Compound  Symmetry  System  Functional  Remark  Result  observed
orthorhombic FeTeSe  Pmn21  -1.5% strain applied along the [010] axis  PBEsol  -  wavenumber of the lowest-lying optical phonon at the Brillouin zone centre (negative if imaginary) 124.3 cm^-1  -
IrRh2NiAl4  Pmm2  -  SevenNet-l3i5 (machine-learned potential)  -  bulk modulus B 205 GPa  -
tetragonal GaAlP2  P-4m2  -  SevenNet-l3i5 (machine-learned potential)  -  atomic volume 20.8 Å^3/atom  -
TiVSiGe  Pmm2  +1.2% biaxial strain in the (001) plane  PBE  -  longest Ge bond length in the first coordination shell 2.838 Å; (001) out-of-plane strain -1.284 %  -
hexagonal tantalum digermanide  P6222  +1% strain applied along the [0001] axis  PBEsol  -  theoretical E_gap 0.00 eV  unstrained TaGe2 (C40, P6222): band gap 0 eV (a metal, no gap)
rhombohedral Zn6GaBi  R-3m  -  PBE  -  ΔEf 0.12 eV atom⁻¹  -
orthorhombic Cs2Pb2Cl5Br  Cmmm  -  PBEsol  -  cell parameter a 11.26 Å; unit-cell parameter b 11.57 Å; lattice parameter c 5.597 Å; theoretical density 4.269 g/cm3; mean nearest-neighbor separation 2.987 Å; minimum first-shell distance around Cl 2.816 Å  -
orthorhombic SrHgPBr  Pmm2  -1% strain applied along the [010] axis  PBE+D3(BJ)  without LO-TO splitting  highest Γ-point phonon frequency 327 cm^-1  -
monoclinic PtPdNi2Ge4  Pm  biaxially strained by +1% in the (001) plane  PBE  -  atomic volume 15.5 Å^3/atom  -
monoclinic In3TeSeS  Cm  under 3 GPa  r2SCAN+D3(BJ)  -  hole effective mass (harmonic mean over directions) 0.269 m0  -
rhombohedral Fe3Co3S8  R-3m  biaxially strained by +3% in the (0001) plane  PBE  doubtful  D(E) averaged from about 0.4 eV below to about 0.4 eV above EF 0.923 states/eV per atom; spin polarization near EF -27.76 %; maximum site-projected spin moment 1.623 μ_B; strain energy per atom 13.53 meV atom⁻¹; mean in-plane stress σ∥ (positive = tensile) 4.791 GPa  -
tetragonal Sr2Co6As5  I4/mmm  -  PBE  -  ΔEf -0.49 eV atom⁻¹  -
cubic BaZrO3  Pm-3m  +1% biaxial strain in the (111) plane  PBE  without LO-TO splitting  highest Γ-point phonon frequency 464 cm^-1  unstrained BaZrO3 (cubic perovskite, Pm-3m): highest zone-centre phonon 516 cm⁻¹ (single crystal, infrared reflectivity with Kramers-Kronig analysis)
trigonal In4Se3S  P3m1  -  PBE+D3(BJ)  without LO-TO splitting  highest Γ-point phonon frequency 260 cm^-1  -
B2 MgAu  Pm-3m  +3% biaxial strain in the (111) plane, other dimensions held  PBE  -  wavenumber of the lowest-lying optical phonon at the Brillouin zone centre (negative if imaginary) 151.4 cm^-1  -
monoclinic GaAlO3  Cm  ε_biax = -2.25% in the (100) plane, all other strains zero  PBE0@PBE  -  theoretical E_gap 6.11 eV  GaAlO3 (alloy, R-3c): band gap 6.45 eV (film, XPS energy-loss onset)